[DFT (r2SCAN)] Ag3F8 (P-1): volume = 15.1 Å³/atom [lab value: Ag3F8 (P21/c): volume 13.71 Å³/atom (diffraction)]
[DFT (r2SCAN)] V2FeBe3 (P63/mmc), no spin: volume = 10.0 Å³/atom
[DFT (r2SCAN)] Li3Fe6Ge4 (P6/mmm): volume = 14.6 Å³/atom
[DFT (r2SCAN)] Sc2Zr3Si4 (P21/c): volume = 18.9 Å³/atom
[r2SCAN+rVV10] CrAsTe3 (P3m1): volume = 27.0 Å³/atom
[r2SCAN+rVV10] NaY2InSe4 (P2/c): volume = 26.9 Å³/atom
[DFT (PBE)] Na2LiAs (P63/mmc): volume = 22.0 Å³/atom
[DFT (r2SCAN)] NiAuAl3 (P3m1): volume = 15.3 Å³/atom
[DFT (r2SCAN)] Ba2TbNbO6 (I4/m): volume = 15.2 Å³/atom [lab value: volume 15.19 Å³/atom (diffraction)]
[DFT (r2SCAN)] manganese selenide (MnSe) (P-3m1): volume = 25.4 Å³/atom [lab value: MnSe (P63mc): volume 24.70 Å³/atom (diffraction)]
[r2SCAN+rVV10] Na2LaBiTe4 (C2): volume = 33.5 Å³/atom
[DFT (r2SCAN)] Mn2Rh2B (P4/mmm): volume = 13.2 Å³/atom
[DFT (PBE)] Cr3NiAs4 (Pmma): volume = 15.7 Å³/atom
[r2SCAN+rVV10] palladium(II) chloride (PdCl2) (P-3m1): volume = 21.7 Å³/atom [lab value: PdCl2 (Pnnm): volume 23.33 Å³/atom (diffraction)]
[DFT (PBE)] RbNbCl3 (P63/mmc): volume = 27.5 Å³/atom
[DFT (PBE)] chalcopyrite CuGaTe2 (I-42d): volume = 28.3 Å³/atom
[r2SCAN+rVV10] BaPtS3 (P63/mmc): volume = 23.3 Å³/atom
[DFT (r2SCAN)] Na3AsF6 (C2/m): volume = 14.3 Å³/atom
[r2SCAN+U] LiMn5O6 (P31m): volume = 12.7 Å³/atom
[DFT (PBE)] Cs2SrCaBi2 (P-4m2): volume = 48.9 Å³/atom
[HSEsol] KCu2NbS4 (Ama2): volume = 23.2 Å³/atom
[DFT (r2SCAN)] CeIrAl4 (Cmcm): volume = 18.9 Å³/atom
[r2SCANh] double perovskite Ba2ScNbO6 (Fm-3m): volume = 13.9 Å³/atom
[DFT (r2SCAN)] AgTcO(PO4) (Pna21): volume = 12.6 Å³/atom
[DFT (r2SCAN)] copper(II) nitrate (Cu(NO3)2) (C2/c): volume = 15.0 Å³/atom [lab value: Cu(NO3)2 (Pmn21): volume 12.92 Å³/atom (diffraction)]
[hybrid DFT (HSE06)] Mg2TaN3 (C2/m): volume = 10.3 Å³/atom
[r2SCAN+U] manganese(III) oxide (Mn2O3) (C2/m): volume = 10.9 Å³/atom [lab value: Mn2O3 (Ia-3): volume 10.48 Å³/atom (diffraction)]
[DFT (r2SCAN)] CsSCN (Cm): volume = 27.6 Å³/atom [lab value: CsSCN (Pnma): volume 26.31 Å³/atom (diffraction)]
[r2SCAN+rVV10] Cs2Nb3Tc3Se6 (P-6): volume = 25.6 Å³/atom
[DFT (r2SCAN)] K5AlO4 (Pmmn), ISPIN = 1: volume = 19.0 Å³/atom
[DFT (r2SCAN)] Fr5Zr2Br2F11 (C2/m): volume = 28.5 Å³/atom
[DFT (r2SCAN)] NaFeS2 (P1): volume = 22.3 Å³/atom [lab value: NaFeS2 (I222): volume 22.84 Å³/atom (diffraction)]